Simulation summary

LAK gives ordered Hf0.25Zr0.75O2 (Amm2) a computed E_gap of 4.83 eV.
PBE0@PBE predicts that O5SbTa (I4mm) has a computed E_gap of 4.54 eV.
In the lab, unstrained NTi (Fm-3m) shows a volume of 9.49 Å³/atom (diffraction). GFN1-xTB (tight binding) gives rock-salt NTi (Fm-3m) (biaxially strained by -1.5% in the (110) plane) an average volume per atom of 9.0 Å³ per atom.
In the lab, Cl6K2Te (Fm-3m) shows a = 10.16 Å (K2PtCl6 type (J1_1)). In the lab, Cl6K2Te (phase not stated) shows a density of 2.645 g/cm³. DFT-PBEsol gives cubic Cl6K2Te an a of 10.08 angstrom, a crystal density of 2.715 g/cm³, a mean nearest-neighbour distance of 2.762 angstrom, a shortest center-to-vertex distance in the Te coordination polyhedron of 2.533 angstrom and a distance from Te to its farthest first-shell neighbor of 2.533 angstrom.
DFT-PBEsol predicts that BrCl2CsSn perovskite (P4/mmm) (biaxially strained by +3% in the (001) plane) has an E_strained − E_unstrained of 12.03 meV atom⁻¹ and a mean in-plane stress σ_∥ (positive = tensile) of 1.621 GPa.
PET-OMat-S (machine-learned potential) gives Zr2PtNiSi4 (zirconium platinum nickel silicide) (Pm) (remark: without LO-TO splitting) a highest-frequency Γ mode without LO–TO splitting of 380 1/cm.
DFT-PBE predicts that ordered In0.5Ga1.5O3 (R3) (remark: doubtful) has a hole conductivity effective mass (directional harmonic mean) of 1.520 mₑ.
DFT-PBE gives ScBN2 (P3m1) (on the lattice of AlBN2) a frequency of the lowest Γ-point optical mode (negative values denote imaginary frequencies) of 198.5 1/cm and an orientationally averaged electronic relative permittivity ε_r,∞ of 8.245.